The (10-11) surface of TiRe4OsN2 (P-3m1) was studied in DFT (r2SCAN), where its surface energy equals 3.06 J/m².
PrNiIn (C2/m) (without spin polarization) was studied in DFT (r2SCAN), where its formation energy equals -0.49 eV per atom.
a ThAl2(10-12) slab (P6/mmm) was studied in r2SCAN+rVV10, where its surface energy equals 1.74 J/m².
Ba2AuAl (P21/m) was studied in DFT (r2SCAN), where its formation energy equals -0.50 eV per atom.
an Er2MgCo2(010) slab (Cmmm) was studied in PET-MAD, on a structure that it relaxed and DFT didn't, where its adsorption energy of H by a learned potential, which relaxed the structure equals -0.90 eV, its adsorption energy of N by a learned potential, which relaxed the structure equals -1.22 eV and its adsorption energy of H less that of N by a learned potential, which relaxed the structure equals 0.32 eV.
Mg2ScAlO5 (R3m) was studied in DFT (r2SCAN), where its density equals 3.37 g/cm³, its energy above competing phases equals 59 meV/atom and its cohesive energy equals 6.07 eV/atom.
MoS2 containing 10^19.8 Nb atoms/cm³, grown at 1100 °C and anion richness 0.76 (0 = anion-poor, 1 = anion-rich) was studied in HSE06 defect energies with mass action, where its log10 of the holes per cm³ equals 18.75, its log10 of the solubility per cm³ equals 20.62 and its supersaturation equals -0.656 eV.
Within r2SCAN+rVV10, MgIBr (P-3m1) is found to have a density of 4.21 g/cm³, an energy above competing phases of 25 meV/atom and a cohesive energy of 3.01 eV/atom.
CuZnS2 (P-3m1) was studied in DFT (r2SCAN), where its magnetic moment equals 0.00 μB per atom.
Within r2SCAN+rVV10, a Bi2O3(10-11) slab (P-3m1) (remark: perhaps lowered by a distortion) is found to have a surface energy of 0.39 J/m².
RbPmF4 (P4/mmm) was studied in DFT (r2SCAN), where its depth of the self-trapped hole's level equals 4.31 eV and its hole self-trapping energy equals 1.61 eV.
Sn in Rh at 750 °C and −1.3 GPa was studied in DFT (PBEsol) (remark: positive pressure is hydrostatic tension), where its exchange barrier equals 0.846 eV and its attempt frequency equals 2.69 THz.
Within DFT (r2SCAN), NaHoAl4C4 (P-3m1) is found to have a density of 4.42 g/cm³ and an energy above competing phases of 54 meV/atom.
Within r2SCAN hyperfine tensors in a cluster-correlation expansion, the NV defect (q = −1) in (+2, +2, 0)%-strained diamond with Si in each of three side positions (0.5% of C as C-13, 10% of Si as Si-29) is found to have a Ramsey time T2* of 3.52 µs and a Hahn-echo time T2 of 2.01 ms.
Within DFT (r2SCAN), an AcPt2Si2(10-1) slab (C2/m) is found to have a surface energy of 1.22 J/m².
BaGe2 (P6/mmm) was studied in r2SCAN+rVV10, where its volume equals 27.9 Å³ per atom. In the lab, BaGe2 (I41/amd) shows a volume of 27.76 Å³/atom (diffraction).